Compound  Symmetry  System  Functional  Volume [Å³ per atom]  lab value
HfMo3N4  P-3m1  -  PBE  10.5  -
lanthanum sulfide bromide (LaSBr)  Pnma  -  r2SCAN  26.7  -
silver nitrate (AgNO$_3$)  P2$_1$/m  -  r2SCAN+rVV10  11.7  AgNO3 (Pbca): volume = 12.97 Å³/atom (diffraction)
YAgS$_2$  P3$_1$21  non-spin-polarized  r2SCAN  22.1  -
NaAlGe  P4/nmm  -  PBEsol  21.0  volume = 21.46 Å³/atom (diffraction)
NaBeH$_3$  Immm  -  HSE06  10.9  -
NiP$_4$  P2$_1$/c  -  r2SCAN  15.1  -
bismuth sulfobromide (BiSBr)  Pnma  -  HSE06+D3  25.8  volume = 26.00 Å³/atom (diffraction)